Relaxed structures from a DFT study of Mo on Ga's site in GaSb (F-43m)

They can include metastable forms and reference structures, such as a clean host or a free molecule. Learned potentials proposed many of the starting structures, and made any amorphous part.

A periodic cell (Ga26MoSb27, net moment 1 μB), relaxed in DD-RSH-CAM with forces of up to 0.10 eV/Å left:
54
Lattice="9.157 0 -9.157 0 9.157 -9.157 9.157 9.157 0" pbc="T T T"
Sb 10.62 10.645 -16.823
Sb 13.713 13.718 -16.794
Sb 16.752 16.765 -16.753
Ga 12.207 9.19 -15.269
Sb 10.697 7.646 -13.738
Sb 7.634 10.695 -13.723
Sb 13.733 10.705 -13.733
Sb 10.674 13.726 -13.739
Sb 16.796 13.729 -13.731
Sb 13.736 16.795 -13.736
Ga 6.109 6.103 -12.206
Ga 12.217 6.116 -12.207
Ga 9.162 9.156 -12.21
Ga 15.266 9.19 -12.203
Ga 12.208 12.217 -12.201
Sb 10.692 4.589 -10.682
Sb 7.635 7.635 -10.684
Sb 13.743 7.646 -10.687
Sb 4.583 10.694 -10.67
Sb 10.684 10.686 -10.682
Sb 16.854 10.653 -10.657
Sb 7.632 13.742 -10.674
Sb 13.757 13.72 -10.671
Sb 10.704 16.79 -10.705
Ga 6.138 3.032 -9.165
Ga 3.069 6.106 -9.164
Ga 9.156 6.101 -9.155
Ga 15.239 6.093 -9.153
Ga 6.105 9.152 -9.154
Ga 12.208 9.153 -9.156
Ga 9.158 12.209 -9.155
Mo 9.136 18.204 -9.156
Ga 12.18 3.032 -9.147
Sb 7.624 4.587 -7.628
Sb 4.572 7.643 -7.625
Sb 10.678 7.634 -7.629
Sb 7.631 10.684 -7.631
Sb 13.731 10.694 -7.644
Sb 10.688 13.742 -7.641
Ga 6.091 0.039 -6.092
Ga 3.055 3.062 -6.109
Ga 9.15 3.052 -6.113
Ga 0.023 6.098 -6.089
Ga 6.102 6.116 -6.103
Ga 12.203 6.101 -6.104
Ga 9.152 9.153 -6.1
Ga 6.107 12.214 -6.109
Sb 4.58 4.586 -4.578
Sb 7.621 7.642 -4.569
Sb 10.683 10.691 -4.591
Ga 3.067 0.035 -3.061
Ga 9.149 6.102 -3.061
Ga 0.019 3.058 -3.049
Ga 6.105 3.063 -3.044

A periodic cell (Ga26MoSb27, net moment 3 μB), relaxed in DD-RSH-CAM:
54
Lattice="9.157 0 -9.157 0 9.157 -9.157 9.157 9.157 0" pbc="T T T"
Mo 9.164 9.161 -18.306
Ga 12.196 12.191 -18.297
Sb 13.72 13.727 -16.792
Sb 16.755 16.77 -16.777
Sb 10.738 10.653 -16.715
Ga 9.17 12.201 -15.26
Ga 15.263 12.218 -15.264
Ga 9.164 6.112 -15.248
Ga 12.251 9.161 -15.219
Sb 10.689 7.639 -13.729
Sb 7.634 10.695 -13.725
Sb 13.733 10.709 -13.736
Sb 10.677 13.731 -13.741
Sb 16.797 13.73 -13.729
Sb 13.736 16.789 -13.735
Ga 15.216 9.16 -12.255
Ga 6.11 6.1 -12.206
Ga 12.205 6.104 -12.2
Ga 9.159 9.158 -12.206
Ga 12.207 12.218 -12.206
Sb 10.68 4.566 -10.675
Sb 7.633 7.632 -10.681
Sb 13.734 7.637 -10.687
Sb 16.742 10.623 -10.742
Sb 4.582 10.693 -10.674
Sb 10.683 10.691 -10.681
Sb 13.748 13.728 -10.674
Sb 7.632 13.751 -10.679
Sb 10.69 16.771 -10.719
Ga 3.064 6.113 -9.152
Ga 9.158 6.099 -9.156
Ga 15.238 6.098 -9.158
Ga 6.107 9.156 -9.155
Ga 12.209 9.156 -9.158
Ga 9.157 12.215 -9.156
Ga 15.281 12.188 -9.161
Sb 7.639 4.566 -7.633
Sb 4.582 7.639 -7.626
Sb 10.682 7.633 -7.631
Sb 7.631 10.691 -7.631
Sb 13.729 10.693 -7.635
Sb 10.682 13.751 -7.635
Ga 6.099 0.034 -6.094
Ga 3.055 3.071 -6.109
Ga 6.112 6.104 -6.112
Ga 12.204 6.1 -6.105
Ga 9.155 9.157 -6.105
Sb 4.58 4.59 -4.577
Sb 7.625 7.638 -4.581
Sb 10.684 10.694 -4.59
Ga 3.061 0.033 -3.06
Ga 9.152 6.1 -3.074
Ga 6.106 3.066 -3.044
Ga 9.156 12.195 -3.044

A periodic cell (Ga26MoSb27, charge -1, net moment 4 μB), relaxed in HSE06:
54
Lattice="9.157 0 -9.157 0 9.157 -9.157 9.157 9.157 0" pbc="T T T"
Ga 12.209 12.222 -18.276
Ga 15.262 15.252 -18.294
Sb 10.704 10.719 -16.76
Sb 13.733 13.742 -16.783
Sb 16.806 16.714 -16.777
Ga 6.146 9.156 -15.286
Ga 12.208 9.213 -15.261
Ga 9.194 12.227 -15.259
Ga 9.161 6.09 -15.237
Ga 15.258 12.22 -15.244
Ga 12.224 15.269 -15.248
Sb 10.696 7.647 -13.746
Sb 7.646 10.7 -13.743
Sb 13.743 10.681 -13.727
Sb 10.691 13.742 -13.737
Sb 16.794 13.745 -13.719
Sb 13.741 16.83 -13.729
Ga 9.14 3.076 -12.199
Ga 6.102 6.113 -12.209
Ga 12.218 6.132 -12.195
Ga 3.026 9.157 -12.169
Ga 9.166 9.161 -12.213
Ga 15.282 9.213 -12.19
Ga 6.111 12.208 -12.202
Ga 12.227 12.22 -12.212
Ga 9.177 15.249 -12.212
Sb 10.697 4.585 -10.679
Sb 7.636 7.639 -10.678
Sb 13.768 7.649 -10.675
Sb 4.57 10.698 -10.667
Sb 10.693 10.695 -10.681
Sb 16.779 10.732 -10.7
Sb 7.633 13.745 -10.681
Sb 13.75 13.744 -10.673
Sb 10.687 16.716 -10.669
Ga 6.118 3.071 -9.173
Ga 3.071 6.093 -9.15
Ga 9.163 6.101 -9.15
Ga 12.225 9.161 -9.152
Mo 9.157 18.298 -9.155
Ga 6.101 9.161 -9.147
Ga 9.164 12.22 -9.149
Sb 7.634 4.584 -7.616
Sb 4.566 7.648 -7.617
Sb 10.69 7.638 -7.623
Sb 7.632 10.695 -7.619
Sb 13.758 10.696 -7.633
Sb 10.697 13.739 -7.615
Ga 3.064 3.048 -6.093
Ga 6.118 6.132 -6.096
Ga 9.161 9.162 -6.087
Sb 4.586 4.595 -4.57
Sb 10.68 10.698 -4.556
Sb 7.638 7.648 -4.546

A periodic cell (Ga26MoSb27, net moment 3 μB), relaxed in HSE06:
54
Lattice="9.157 0 -9.157 0 9.157 -9.157 9.157 9.157 0" pbc="T T T"
Sb 13.731 13.73 -16.792
Sb 16.771 16.791 -16.781
Sb 10.752 10.644 -16.71
Ga 9.175 12.195 -15.259
Ga 12.205 15.249 -15.265
Ga 9.155 6.114 -15.25
Sb 10.684 7.631 -13.724
Sb 7.638 10.696 -13.724
Sb 13.732 10.699 -13.737
Sb 10.68 13.731 -13.737
Sb 16.79 13.729 -13.731
Sb 13.735 16.783 -13.735
Ga 6.107 6.093 -12.201
Ga 12.201 6.093 -12.198
Ga 9.156 9.155 -12.202
Ga 12.207 12.209 -12.206
Sb 16.722 10.621 -10.753
Sb 10.677 4.554 -10.674
Sb 7.632 7.624 -10.68
Sb 13.726 7.631 -10.684
Sb 4.588 10.694 -10.676
Sb 10.679 10.69 -10.679
Sb 13.737 13.729 -10.673
Sb 7.634 13.756 -10.681
Sb 10.687 16.791 -10.703
Mo 9.159 0.038 -9.154
Ga 3.056 6.118 -9.153
Ga 9.158 6.09 -9.156
Ga 15.251 6.109 -9.154
Ga 6.111 9.155 -9.157
Ga 12.204 9.154 -9.156
Ga 9.156 12.22 -9.156
Ga 15.27 12.187 -9.163
Ga 3.05 12.191 -9.14
Sb 7.641 4.555 -7.635
Sb 4.587 7.633 -7.629
Sb 10.681 7.624 -7.633
Sb 7.633 10.69 -7.633
Sb 13.723 10.694 -7.635
Sb 10.678 13.754 -7.631
Ga 6.094 0.038 -6.091
Ga 3.048 3.072 -6.108
Ga 6.115 6.094 -6.114
Ga 3.098 9.142 -6.056
Ga 9.157 9.154 -6.11
Ga 6.104 12.208 -6.106
Sb 4.579 4.588 -4.577
Sb 7.63 7.632 -4.587
Sb 10.678 10.694 -4.591
Ga 3.064 0.038 -3.063
Ga 9.162 6.108 -3.067
Ga 6.053 9.14 -3.105
Ga 6.111 3.07 -3.044
Ga 9.148 12.189 -3.047

A periodic cell (Ga26MoSb27, charge -1), relaxed in DD-RSH-CAM:
54
Lattice="9.157 0 -9.157 0 9.157 -9.157 9.157 9.157 0" pbc="T T T"
Ga 12.205 12.208 -18.289
Ga 15.278 15.273 -18.29
Sb 10.673 10.667 -16.796
Sb 13.738 13.742 -16.792
Sb 16.824 16.805 -16.805
Ga 9.153 6.113 -15.258
Ga 6.128 9.15 -15.272
Ga 12.221 9.197 -15.251
Ga 9.185 12.21 -15.265
Ga 15.27 12.225 -15.254
Ga 12.223 15.266 -15.248
Sb 10.698 7.643 -13.739
Sb 7.637 10.698 -13.74
Sb 13.749 10.708 -13.721
Sb 10.68 13.744 -13.731
Sb 16.807 13.74 -13.722
Sb 13.74 16.824 -13.729
Ga 9.148 3.051 -12.187
Ga 6.101 6.109 -12.211
Ga 12.217 6.122 -12.199
Ga 3.041 9.15 -12.184
Ga 9.161 9.161 -12.216
Ga 15.276 9.195 -12.192
Ga 6.115 12.213 -12.2
Ga 12.215 12.225 -12.2
Ga 9.182 15.272 -12.193
Sb 10.697 4.587 -10.681
Sb 7.634 7.637 -10.68
Sb 13.754 7.642 -10.678
Sb 4.577 10.698 -10.677
Sb 10.688 10.688 -10.679
Sb 7.635 13.748 -10.679
Sb 13.748 13.739 -10.662
Sb 16.824 10.665 -10.647
Sb 10.666 16.805 -10.645
Ga 6.125 3.049 -9.163
Ga 3.054 6.113 -9.159
Ga 9.161 6.101 -9.152
Ga 6.099 9.161 -9.152
Ga 9.163 12.219 -9.15
Mo 0.01 9.146 -9.145
Ga 12.224 9.161 -9.149
Sb 7.632 4.586 -7.616
Sb 4.576 7.642 -7.616
Sb 10.688 7.636 -7.624
Sb 7.635 10.689 -7.625
Sb 13.748 10.695 -7.623
Sb 10.692 13.744 -7.62
Ga 3.06 3.056 -6.096
Ga 6.117 6.123 -6.095
Ga 9.164 9.162 -6.088
Sb 4.587 4.592 -4.57
Sb 7.635 7.643 -4.557
Sb 10.689 10.696 -4.563

A periodic cell (Ga26MoSb27, charge -1, net moment 4 μB), relaxed in DD-RSH-CAM:
54
Lattice="9.157 0 -9.157 0 9.157 -9.157 9.157 9.157 0" pbc="T T T"
Ga 12.209 12.223 -18.276
Ga 15.262 15.252 -18.294
Sb 10.704 10.719 -16.76
Sb 13.733 13.743 -16.782
Sb 16.808 16.715 -16.779
Ga 6.147 9.156 -15.286
Ga 12.208 9.213 -15.261
Ga 9.194 12.227 -15.258
Ga 9.161 6.09 -15.237
Ga 15.258 12.22 -15.243
Ga 12.224 15.269 -15.248
Sb 10.695 7.647 -13.746
Sb 7.646 10.699 -13.743
Sb 13.743 10.681 -13.727
Sb 10.691 13.743 -13.737
Sb 16.793 13.745 -13.72
Sb 13.741 16.83 -13.729
Ga 9.14 3.076 -12.2
Ga 6.102 6.114 -12.208
Ga 12.218 6.131 -12.195
Ga 3.025 9.156 -12.168
Ga 9.166 9.161 -12.213
Ga 15.282 9.212 -12.19
Ga 6.111 12.208 -12.202
Ga 12.227 12.219 -12.212
Ga 9.177 15.25 -12.212
Sb 10.697 4.585 -10.679
Sb 7.636 7.639 -10.678
Sb 13.767 7.649 -10.675
Sb 4.57 10.698 -10.667
Sb 10.693 10.695 -10.681
Sb 16.779 10.733 -10.7
Sb 7.633 13.744 -10.681
Sb 13.75 13.745 -10.673
Sb 10.685 16.717 -10.667
Ga 6.117 3.071 -9.173
Ga 3.071 6.094 -9.15
Ga 12.225 9.161 -9.152
Mo 9.156 18.301 -9.155
Ga 9.163 6.101 -9.15
Ga 6.101 9.161 -9.147
Ga 9.164 12.219 -9.149
Sb 7.634 4.585 -7.617
Sb 4.567 7.648 -7.617
Sb 10.69 7.638 -7.623
Sb 7.632 10.695 -7.619
Sb 13.758 10.695 -7.633
Sb 10.697 13.738 -7.615
Ga 3.064 3.047 -6.093
Ga 6.118 6.131 -6.096
Ga 9.161 9.162 -6.087
Sb 4.586 4.595 -4.57
Sb 10.68 10.697 -4.556
Sb 7.638 7.648 -4.547

A periodic cell (Ga26MoSb27, net moment 3 μB), relaxed in DD-RSH-CAM:
54
Lattice="9.157 0 -9.157 0 9.157 -9.157 9.157 9.157 0" pbc="T T T"
Ga 12.19 12.182 -18.294
Ga 15.264 15.267 -18.301
Sb 13.721 13.73 -16.795
Sb 16.797 16.791 -16.767
Sb 10.731 10.622 -16.717
Ga 9.171 12.192 -15.264
Ga 12.248 9.149 -15.21
Sb 10.7 7.627 -13.711
Sb 7.635 10.697 -13.717
Sb 13.719 10.714 -13.748
Sb 10.676 13.732 -13.745
Sb 16.781 13.738 -13.735
Sb 13.726 16.797 -13.738
Ga 6.096 6.109 -12.205
Ga 12.222 6.095 -12.183
Ga 9.158 9.151 -12.203
Ga 12.199 12.216 -12.207
Sb 16.703 10.642 -10.786
Sb 10.679 4.563 -10.67
Sb 7.625 7.632 -10.681
Sb 13.75 7.636 -10.681
Sb 4.581 10.695 -10.679
Sb 10.685 10.683 -10.68
Sb 13.727 13.742 -10.677
Sb 7.638 13.752 -10.675
Sb 10.674 16.793 -10.695
Mo 9.131 0.056 -9.18
Ga 9.158 6.104 -9.159
Ga 6.095 9.152 -9.156
Ga 12.219 9.155 -9.158
Ga 9.156 12.207 -9.156
Ga 15.271 12.202 -9.176
Ga 3.044 6.119 -9.145
Sb 7.645 4.561 -7.642
Sb 4.579 7.632 -7.621
Sb 10.687 7.635 -7.636
Sb 7.624 10.684 -7.635
Sb 13.745 10.689 -7.638
Sb 10.684 13.735 -7.629
Ga 6.11 0.03 -6.091
Ga 3.071 3.057 -6.109
Ga 0.023 6.102 -6.082
Ga 6.118 6.095 -6.116
Ga 12.205 6.098 -6.107
Ga 9.156 9.156 -6.113
Ga 6.099 12.213 -6.114
Sb 4.586 4.587 -4.577
Sb 7.628 7.637 -4.59
Sb 10.683 10.694 -4.596
Ga 3.05 0.035 -3.055
Ga 9.156 6.105 -3.071
Ga 6.043 9.152 -3.125
Ga 9.157 12.209 -3.06
Ga 6.109 3.069 -3.04
